DFT results

AlAs8Ga4In3 (Pm)
functional: r2SCAN+rVV10
calculated E_gap: 0.29 eV

CClN (I4mm), at 3 GPa
functional: HSE06+D3
remark: doubtful: two programs disagree under rVV10
effective mass of electrons: 1.06 m₀

VSn2S6 (R-3)
functional: r2SCAN+rVV10
atomic volume: 21.4 Å³ per atom

AlBi2FeO6 (P4/mmm)
functional: r2SCAN
enthalpy of formation: -1.74 eV per atom

Ni7V (Fm-3m), biaxially strained by +2% in the (001) plane
functional: LDA
mean density of states in a window of roughly ±0.2 eV centred on E_F: 1.335 states/eV per atom
spin polarization ratio near the Fermi energy: -21.81 %
highest spin moment of any atom: 0.337 Bohr magnetons

SSb2Te2 (P2/m), +2% uniaxial deformation along [010]
functional: B3PW91
calculated minimum direct energy gap: 0.948 eV
50th-percentile optical transition energy: 2.614 eV

GeHf2 (I4/mcm), +1.5% uniaxial deformation along [001]
functional: r2SCAN
mean lateral strain ε_lat: -0.309 %

beta-As2Te3 (R-3m), +0.8% uniaxial strain along [0001]
functional: LDA
calculated E_gap: 0.00 eV
lab value: unstrained As2Te3 (amorphous): optical gap = 0.83 eV (298 K, from (αħω)^1/2 extrapolation)

Cu7In (Fm-3m)
functional: r2SCAN
bulk elastic modulus: 142 GPa

Hg5MgS2Te4 (P3m1), biaxially strained by -1.2% in the (0001) plane
functional: TM
energy difference ΔE with respect to the unstrained lattice: 1.962 meV/atom
average in-plane stress (σ_xx + σ_yy)/2 (tensile > 0): -0.813 GPa

Co3FePt (P21/m), biaxially strained by +0.75% in the (001) plane
functional: EAM (force field)
energy difference ΔE with respect to the unstrained lattice: 0.486 meV/atom
average in-plane stress (σ_xx + σ_yy)/2 (tensile > 0): 0.844 GPa

CuPt12Ti3 (P4/mmm)
functional: SevenNet-0 (machine-learned potential)
remark: without LO-TO splitting
highest optical phonon frequency at Γ: 181 cm-1

BaMnNiP2 (I-4m2), +4.5% shear strain between [001] and [100]
functional: LAK
mean density of states in a window of roughly ±0.2 eV centred on E_F: 0.373 states/eV per atom

SSeW (P-6m2), P-6m2-ordered, unlike-pair fraction 7%
functional: GFN1-xTB (tight binding)
remark: doubtful: it relaxed to a cell whose proportions differ from the given one's by over 8%
calculated E_gap: 0.29 eV
lab value: SSeW (P3m1): optical gap = 1.89 eV (film, 1 layer, 4 K, reflectance contrast and photoluminescence)

InO3Ru (Pnma), same cell size and shape as YRuO3
functional: WC
mean density of states in a window of roughly ±0.4 eV centred on E_F: 0.622 states/eV per atom
spin polarization ratio near the Fermi energy: -30.46 %
highest spin moment of any atom: 0.677 Bohr magnetons

Nb3Pb2Ti3 (R32)
functional: LDA
atomic volume: 17.7 Å³ per atom